First-principles data

Within DFT (LDA), BiSb (bismuth antimonide) [R3m] is found to have a lattice constant a of 4.411 Å, a lattice constant c of 11.27 Å, a density of 8.681 g/cm³, a mean distance to the nearest neighbour of 2.989 Å and a shortest distance between two atoms of 2.989 Å. As measured, BiSb (R-3m) has a density of 8.392 g/cm³ (284.15 K, specific gravity of Bi-Sb alloy).
A slab cut parallel to the (110) plane of AgSc (about 7 Å thick) was studied in DFT-PBEsol, where its lattice constant a equals 3.381 Å, its lattice constant b equals 4.781 Å, its mean distance to the nearest neighbour equals 2.863 Å and its height between the outermost atoms equals 4.777 Å.
Within DFT-PBEsol, LiGeTaO5 [C2/c] is found to have a lattice constant a of 7.609 Å, a lattice constant b of 8.122 Å, a lattice constant c of 7.505 Å, a density of 5.608 g/cm³, a mean distance to the nearest neighbour of 1.829 Å and a β of the conventional cell of 119.6 °. Experiment gives it a = 7.589, b = 8.13, c = 7.509 Å (diffraction structure determination, on the paper's own axes).
A niobium atom occupying a titanium lattice site in h-Al2Ti (1 in 12) was studied in DFT-PBEsol, where its lattice constant a equals 3.902 Å, its lattice constant b equals 12.09 Å, its lattice constant c equals 3.963 Å, its mean distance from the doped site to its 12 nearest neighbours equals 2.826 Å and its change in volume per atom equals 0.152 %.
Within r2SCAN+D3(BJ), a bismuth atom occupying a zirconium lattice site in ordered Hf0.5Zr0.5S2 [C2/m] (25% Bi) is found to have a lattice constant a of 13.35 Å, a lattice constant b of 3.677 Å, a lattice constant c of 6.375 Å, a mean distance from the doped site to its 6 nearest neighbours of 2.676 Å and a change in volume per atom of 2.125 %.
A tellurium atom occupying an arsenic lattice site in Mn3Ba2As2O2 [I-4m2] (1 in 8) was studied in DFT-PBEsol, where its lattice constant a equals 4.055 Å, its lattice constant c equals 20.08 Å, its mean distance from the doped site to its 4 nearest neighbours equals 2.631 Å and its change in volume per atom equals 1.474 %.
Within DFT-r2SCAN, B1 lithium hydride is found to have a lattice constant a of 4.006 Å, a density of 0.821 g/cm³, a mean distance to the nearest neighbour of 2.003 Å and a mean distance from Li to its 6 nearest neighbours of 2.003 Å. When it is measured, a = 4.08 Å (NaCl type, 298 K) and the density is 0.77 g/cm³ (rock-salt).
Within DFT-PBE, a tellurium atom occupying a sulfur lattice site (site 1 of 3) in a sheet of Sn2TaS3Se3 (1 in 9) is found to have a lattice constant a of 3.694 Å, a lattice constant b of 20.24 Å, a height between the outermost atoms of 3.349 Å, a mean distance from the doped site to its 3 nearest neighbours of 2.936 Å and a change in area per atom of 1.962 %.
Sn substituting for In (next to 1 In and 3 S) in In3GaSe3S [P3m1] (under -2% of biaxial strain in the (0001) plane (on the ordered crystal's own axes), 16.7% Sn) was studied in PBE+D3(BJ), where its lattice constant a equals 3.842 Å, its lattice constant c equals 16.51 Å, its mean distance from the doped site to its 4 nearest neighbours equals 2.812 Å and its change in volume per atom equals -0.871 %.
TaVC2 [P4/mmm] was studied in DFT-PBEsol, where its lattice constant a equals 3.053 Å, its lattice constant c equals 4.301 Å, its density equals 10.60 g/cm³, its mean distance to the nearest neighbour equals 2.150 Å and its shortest distance between two atoms equals 2.150 Å.
AgInCuSn [Pmn21] was studied in DFT-PBEsol, where its lattice constant a equals 4.105 Å, its lattice constant b equals 5.341 Å, its lattice constant c equals 7.225 Å, its density equals 8.490 g/cm³, its mean distance to the nearest neighbour equals 2.694 Å and its shortest distance between two atoms equals 2.671 Å.
Within DFT-PBE, a hafnium atom occupying a tantalum lattice site (next to 4 Nb and 4 Ta) in ordered Ta0.5Nb0.5 [P4/nmm] (25% Hf) is found to have a lattice constant a of 3.335 Å, a lattice constant c of 13.42 Å, a mean distance from the doped site to its 8 nearest neighbours of 2.995 Å and a change in volume per atom of 2.538 %.
Within DFT-r2SCAN, BiNa3Se4 [I-43m] is found to have a lattice constant a of 7.522 Å.
Within DFT-PBE, PdPtSi [F-43m] is found to have a lattice constant a of 5.734 Å, a density of 11.61 g/cm³, a mean distance to the nearest neighbour of 2.483 Å and a shortest distance between two atoms of 2.483 Å.
CuH (cuprous hydride) [P63mc] was studied in DFT-PBEsol, where its lattice constant a equals 2.828 Å, its lattice constant c equals 4.500 Å, its density equals 6.878 g/cm³, its mean distance to the nearest neighbour equals 1.717 Å and its shortest distance between two atoms equals 1.717 Å. As measured, it has a = 2.89, c = 4.61 Å (wurtzite, X-ray and neutron diffraction) and a density of 6.38 g/cm³ (298 K).
Within DFT-PBEsol, MgCd5S2Se4 [P3m1] is found to have a lattice constant a of 4.232 Å and a lattice constant c of 20.67 Å.
Within DFT-r2SCAN, TiNb2N3 [Cmcm] is found to have a lattice constant a of 2.963 Å, a lattice constant b of 15.37 Å, a lattice constant c of 5.422 Å, a density of 7.419 g/cm³, a mean distance to the nearest neighbour of 2.172 Å and a shortest distance between two atoms of 2.153 Å.
Within DFT-PBE, SnZnCdO4 [Pmma] is found to have a lattice constant a of 6.268 Å, a lattice constant b of 3.306 Å and a lattice constant c of 9.072 Å.
Se substituting for N (next to 6 Sc) in Sc5AlN6 [C2/m] (1 in 12) was studied in DFT-PBE, where its lattice constant a equals 16.66 Å, its lattice constant b equals 3.202 Å, its lattice constant c equals 5.589 Å, its mean distance from the doped site to its 6 nearest neighbours equals 2.467 Å and its change in volume per atom equals 6.073 %.
Sc4InN5 [R-3m] was studied in DFT-PBE, where its lattice constant a equals 3.227 Å and its lattice constant c equals 39.24 Å.
A germanium atom occupying an aluminum lattice site (next to 6 Al and 4 Pt) in Al6CuPt2 [P-3m1] (4.17% Ge) was studied in DFT-r2SCAN, where its lattice constant a equals 4.119 Å, its lattice constant c equals 10.23 Å, its mean distance from the doped site to its 10 nearest neighbours equals 2.791 Å and its change in volume per atom equals 0.071 %.
Within DFT-PBEsol, Al substituting for Ge in a sheet of GeTiO3 (1 in 6) is found to have a lattice constant a of 4.998 Å, a height between the outermost atoms of 4.309 Å, a mean distance from the doped site to its 3 nearest neighbours of 1.815 Å and a change in area per atom of 0.636 %.
Within DFT-PBE, a phosphorus atom occupying a selenium lattice site in Zn2Cd2SeTe3 [R3m] (1 in 4) is found to have a lattice constant a of 4.415 Å, a lattice constant c of 43.86 Å, a mean distance from the doped site to its 4 nearest neighbours of 2.515 Å and a change in volume per atom of -1.142 %.
An indium atom occupying a bismuth lattice site in BiMg [P-6m2] (under +1% of biaxial strain in the (0001) plane, 1 in 18) was studied in DFT-PBEsol, where its lattice constant a equals 3.683 Å, its lattice constant c equals 4.569 Å, its mean distance from the doped site to its 6 nearest neighbours equals 3.056 Å and its change in volume per atom equals 0.259 %.
Within DFT-PBEsol, S substituting for N (site 2 of 2) in δ-MoN [P63mc] (1 in 16) is found to have a lattice constant a of 5.726 Å, a lattice constant c of 5.673 Å, a mean distance from the doped site to its 6 nearest neighbours of 2.348 Å and a change in volume per atom of 2.764 %.
ordered Zr0.5Ti0.5N [R-3m] was studied in DFT-r2SCAN, where its lattice constant a equals 3.133 Å and its lattice constant c equals 15.27 Å.
Within DFT-PBE, a nitrogen atom occupying a carbon lattice site (next to 3 Si and 1 Ta) in TaSiC2 [R3m] (1 in 14) is found to have a lattice constant a of 3.192 Å, a lattice constant c of 16.77 Å, a mean distance from the doped site to its 4 nearest neighbours of 1.991 Å and a change in volume per atom of -0.787 %.
MnFe2Al [I4/mmm] was studied in DFT-PBEsol, where its lattice constant a equals 3.959 Å and its lattice constant c equals 5.589 Å.
Ni2Sc [Fd-3m] was studied in DFT-PBEsol, where its lattice constant a equals 6.813 Å. Experiment gives it a = 6.926 Å (C15 Cu2Mg type).
A magnesium atom occupying a lithium lattice site in VLiO2 [P4/mmm] (1 in 8) was studied in DFT-PBEsol, where its lattice constant a equals 2.892 Å, its lattice constant c equals 3.935 Å, its mean distance from the doped site to its 6 nearest neighbours equals 2.020 Å and its change in volume per atom equals 2.306 %.
Within DFT-PBEsol, V4C3N [Pm-3m] is found to have a lattice constant a of 4.104 Å.
NaCl-type ytterbium(II) selenide was studied in DFT-r2SCAN, where its lattice constant a equals 5.823 Å, its density equals 8.477 g/cm³, its mean distance to the nearest neighbour equals 2.912 Å and its mean distance from Se to its 6 nearest neighbours equals 2.912 Å. Experimentally, YbSe (Fm-3m) has a = 5.933 Å (B1).